gamma-GaSe (R3m, no. 160); r2SCAN+D3(BJ); volume per atom 24.5 Å3/atom [measured: GaSe (P63/mmc): volume = 24.13 Å³/atom (diffraction)]
Pt5NiGe3 (Amm2), at 3 GPa; SevenNet-l3i5 (machine-learned potential); volume per atom 15.0 Å3/atom
cubic Sr₂HfNiO₆ (Fm3̄m, no. 225); GGA-PBEsol; volume per atom 11.8 Å3/atom
orthorhombic Cd₂SSe (Fddd, no. 70); r²SCAN; volume per atom 21.7 Å3/atom
4H-Ge; MACE-MPA-0 (machine-learned potential); volume per atom 23.5 Å3/atom [measured: Ge (Fd-3m): volume = 22.63 Å³/atom (diffraction)]
NaCl-type SnS, pressurized to 1.5 GPa; r²SCAN; volume per atom 23.9 Å3/atom [measured: SnS (Fm-3m) at ambient pressure: volume = 24.39 Å³/atom (diffraction)]
triclinic Zr₆RuS (P1̄, no. 2); MACE-MPA-0 (machine-learned potential); volume per atom 21.0 Å3/atom
tetragonal CdAc₂O₄ (I4/mmm, no. 139); N12; volume per atom 16.5 Å3/atom
monoclinic C₁₀H₄Cl₄N₂O₂ (C2/c, no. 15); r2SCAN+D3(BJ); volume per atom 13.3 Å3/atom [measured: volume = 13.57 Å³/atom (173 K, diffraction)]
triclinic Mg₂Zn₄Se₅S (P1, no. 1); PET-OMat-S (machine-learned potential); volume per atom 24.1 Å3/atom
tetragonal ScFe₂Ga₄ (I4/mmm, no. 139), pressurized to 4 GPa; GGA-PBEsol; volume per atom 13.7 Å3/atom
hexagonal Ni₂SnSb (P6̄m2, no. 187), +1.5% biaxial strain parallel to (112̄0); r²SCAN; volume per atom 17.2 Å3/atom
Hf4Ir (Ibam); GGA-PBEsol; volume per atom 20.6 Å3/atom
n = 2 Ruddlesden–Popper Sr₃Ti₂O₇; MACE-MPA-0 (machine-learned potential); volume per atom 13.3 Å3/atom [measured: volume = 12.92 Å³/atom (diffraction)]
tetragonal Sc₄Ti₂N (I4/mmm, no. 139); GGA-PBEsol; volume per atom 19.7 Å3/atom
rhombohedral In₃Ga₄Sb₃As₄ (R3m, no. 160), pressurized to 4.5 GPa; GAM; volume per atom 27.8 Å3/atom
rhombohedral La₆UO₁₂ (R3̄, no. 148), +1% biaxial strain parallel to (0001); PET-MAD-S 1.6+D3(BJ) (machine-learned potential); volume per atom 16.5 Å3/atom [measured: unstrained La6UO12 (R-3): volume = 16.62 Å³/atom (diffraction)]
trigonal TaTi₂SiC₄ (P3m1, no. 156); r²SCAN; volume per atom 12.7 Å3/atom
monoclinic Sr₂Ni₃O₈ (C2/m, no. 12); GGA-PBEsol; volume per atom 12.0 Å3/atom
monoclinic MgV₅O₁₂ (C2, no. 5), uniaxial strain ∥ [100]: -2%; GGA-PBEsol; volume per atom 13.1 Å3/atom
rhombohedral NiB₄ (R3̄m, no. 166); r²SCAN; volume per atom 7.3 Å3/atom
TiMo5Ir2 (P-4m2), +3% uniaxial strain along [100]; GGA-PBEsol; volume per atom 15.3 Å3/atom
tetragonal V₃B₂ (P4/mbm, no. 127), +1.6% biaxial strain parallel to (001); GGA-PBEsol; volume per atom 9.9 Å3/atom [measured: unstrained V3B2 (P4/mbm): volume = 10.02 Å³/atom (diffraction)]
orthorhombic Ti₄RuCu₃ (Pmm2, no. 25); r²SCAN; volume per atom 14.4 Å3/atom